Computed values

B2PSb in No. 122 | PBEsol (remark: without LO-TO splitting) | highest optical phonon frequency at Γ 760 cm^-1
SrOBr in No. 12, constrained to the CaOBr lattice | LDA (remark: without LO-TO splitting) | highest optical phonon frequency at Γ 926 cm^-1
AlB3N4 in No. 115, under 12 GPa | PBEsol (remark: without LO-TO splitting) | highest optical phonon frequency at Γ 1197 cm^-1
ordered Ta0.5Nb0.5W0.5Mo0.5 in No. 139, -1% isotropic strain within the (001) plane | HSE06 (remark: without LO-TO splitting) | highest optical phonon frequency at Γ 262 cm^-1
ordered CdS0.2Te0.8 in No. 160, uniaxially strained by +1.6% along [1-100] | r2SCAN (remark: without LO-TO splitting) | highest optical phonon frequency at Γ 267 cm^-1
magnesium nitride in No. 194, -1.5% isotropic strain within the (0001) plane | HSE06 (remark: without LO-TO splitting) | highest optical phonon frequency at Γ 685 cm^-1
Al3Ni2 in Immm | HSE06 (remark: doubtful: it relaxed to a cell whose proportions differ from the given one's by over 8%; without LO-TO splitting) | highest optical phonon frequency at Γ 375 cm^-1
3R-niobium diselenide in No. 160 | optB88-vdW (remark: without LO-TO splitting) | highest optical phonon frequency at Γ 268 cm^-1
BaCaSn3O8 in Cm | MACE-MPA-0+D3(BJ) (machine-learned potential) (remark: without LO-TO splitting) | highest optical phonon frequency at Γ 603 cm^-1
HfO2 in C2/m | PET-OMat-S (machine-learned potential) (remark: without LO-TO splitting) | highest optical phonon frequency at Γ 774 cm^-1 [experimental value: HfO2 (P21/c): highest zone-centre phonon = 773 cm⁻¹ (Raman scattering)]
InGeSbI6 in P312 | PBEsol (remark: without LO-TO splitting) | highest optical phonon frequency at Γ 153 cm^-1
InGaNAs in No. 160, -3% isotropic strain within the (0001) plane | N12 (remark: without LO-TO splitting) | highest optical phonon frequency at Γ 561 cm^-1